Mg2VO3 [P-3m1]; DFT-r2SCAN; formation energy -2.73 eV per atom
Cu2NbO8Sr2Y [No. 123]; r2SCAN+U; largest atomic moment 0.61 μB; magnetisation 0.00 T; lead of parallel spins over the best other order -176 meV per magnetic atom
BaPdSi3 [No. 107]; DFT-r2SCAN; volume 19.9 Å³ per atom
Ag5Cd7La [No. 44]; r2SCAN+rVV10; magnetic moment 0.00 μB per atom
NbO4Ru [No. 65]; r2SCAN+rVV10; density 6.40 g/cm³; energy above competing phases 99 meV/atom; cohesive energy 6.22 eV/atom; states at Fermi level 0.27 per eV per atom
B2Ru2Si(105) surface [No. 139]; DFT-r2SCAN; surface energy 2.47 J/m²
stannite-type CdCu2Se4Sn; r2SCAN+rVV10; formation energy -0.43 eV per atom
Na2S2Zn [No. 72]; r2SCAN+rVV10; formation energy -1.18 eV per atom
tetragonal spinel LiNbO4Zn(100) surface [No. 95]; DFT-r2SCAN (remark: may be polar); surface energy 1.30 J/m²
Ti3RhN [Cmcm]; DFT-r2SCAN; surface energy of the lowest termination of the easiest face 2.12 J/m²; work function of the lowest termination of the easiest face 4.16 eV
I3LiPb [No. 11]; r2SCAN+rVV10 (on a learned potential's structures, which DFT didn't relax again where its forces were small, with any size correction from that potential's own relaxations) (remark: here with no correction for the supercell's size); migration barrier for I by vacancies along the easiest path 0.191 eV
La2Hg3O6 [R-3c], neutral O vacancy; DFT-r2SCAN; change of the net moment by a vacancy 0.00 μB
CaHfIr2 [No. 123]; DFT-PBEsol; volume 18.2 Å³ per atom
Ni15O16 [C2/m]; DFT-r2SCAN (remark: 100% if the elements aren't told apart); share of the equilibrium shape on its main form of face 66 %
CdHgSe2(110) surface [No. 122]; HSE06, as a correction to r2SCAN+rVV10; ionisation energy by HSE06 5.99 eV; electron affinity by HSE06 5.32 eV
Ga7Pd4Y3(112) surface [No. 12]; r2SCAN+rVV10; surface energy 1.33 J/m²
BiNd5Pt2 [No. 140]; DFT-r2SCAN (remark: 4f moments left out); magnetic moment 0.04 μB per atom
Cu3Ge(111) surface [No. 221]; DFT-r2SCAN; adsorption energy of F by r2SCAN -0.313 eV
O4SiZn2 phase IV, iodine at an interstitial site (I_{i}); r2SCAN, against HSE06's band edges; defect's donor level, below the conduction-band bottom 1.51 eV; defect's deepest level, from the nearer band edge 1.51 eV
Ca7LiO48Si8Te8 [No. 1]; r2SCANh; largest atomic moment 0.72 μB; magnetisation 0.01 T
C4OsSc3 [No. 71]; DFT-r2SCAN; bulk modulus 203 GPa
BO6Sc3 [No. 62], ion: O, by: vacancy, directions: 3; a search for hops corrected in HSE06 (with a learned potential, which alone relaxed some or all structures) (remark: here with no correction for the supercell's size); migration barrier for O by vacancies in all three directions, by HSE06 1.59 eV
HfZr2Mn8Al [Cm], (001) surface, slab: large; RPBE (remark: relaxed again to a volume 9% smaller than its try's); adsorption energy of O by RPBE -2.41 eV
La2Rh2Zn [C2/c]; r2SCAN, from the Fermi surface; mean plasma frequency 2.60 eV
KScS2 [R-3m]; r2SCAN+rVV10; volume 22.7 Å³ per atom; vs experimental value: volume 22.76 Å³/atom (292 K, diffraction)
AgAl3As2Se2 [No. 115]; r2SCAN+rVV10; shear modulus 26 GPa; Young's modulus 69 GPa
BaGa2Se6Si [No. 1]; DFT-r2SCAN; electronic permittivity by r2SCAN 6.05
CaF2-type CoSi2, boron at an interstitial site (B_{i}); DFT-r2SCAN (remark: with one Co atom pushed out of its site, with the framework broken); binding energy of one added B atom -1.51 eV
CoTcTi2 [No. 225]; DFT-r2SCAN; density 7.55 g/cm³; energy above competing phases -36 meV/atom; cohesive energy 5.59 eV/atom; states at Fermi level 0.31 per eV per atom
Nb2O8SnZn [No. 3]; DFT-r2SCAN; volume 11.5 Å³ per atom
Ho2InSe(010) surface [No. 63]; DFT-r2SCAN; surface energy 0.66 J/m²
MgInF5 [C2/c]; DFT-HSE06; calculated least direct gap 7.14 eV